DFT results

Crystal; Space group; System; measured; Theory; Volume per atom [A^3/atom]
Cs2PdCl4; P4/mmm; -; volume = 36.76 Å³/atom (diffraction); PET-MAD-S 1.6+D3(BJ) (machine-learned potential); 36
Li2LaInTe4; P2/m; -; -; r2SCAN; 30
In4BAsP2Sb2; Cm; -; -; r²SCAN+rVV10; 26
tetragonal LiInO2; -; -; -; LDA; 11
CdO; Fm-3m; -; volume = 12.94 Å³/atom (diffraction); SCAN; 13
HfZr2SiC4; P3m1; +1.5% biaxial strain in the (11-20) plane; -; SevenNet-l3i5+D3(BJ) (machine-learned potential); 15
ordered AlP0.5Sb0.5; Pmc21; at 6 GPa; -; LDA; 22
Ca6Ni3Pd2Rh; Immm; -; -; PET-OMat-S (machine-learned potential); 21
Ti2NbAlC2; P63mc; -; -; r2SCAN; 13
Ba3LaO4; C2/m; -; -; vdW-DF2; 21
Rb2TlInBr4; P2/m; -; -; rMS-RPBEl; 44
Nb3Rh; Pm-3n; -; volume = 16.73 Å³/atom (diffraction); SevenNet-0 (machine-learned potential); 17
AgPdCuSn; I-4m2; -; -; rev-vdW-DF2; 17
HfAgPtZn; I-4m2; -; -; HSE06; 17
TaNb3C2Sb2; P3m1; -; -; r2SCAN; 16
SrAlInSnO6; R3; +1% biaxial strain in the (11-20) plane; -; PBEsol; 15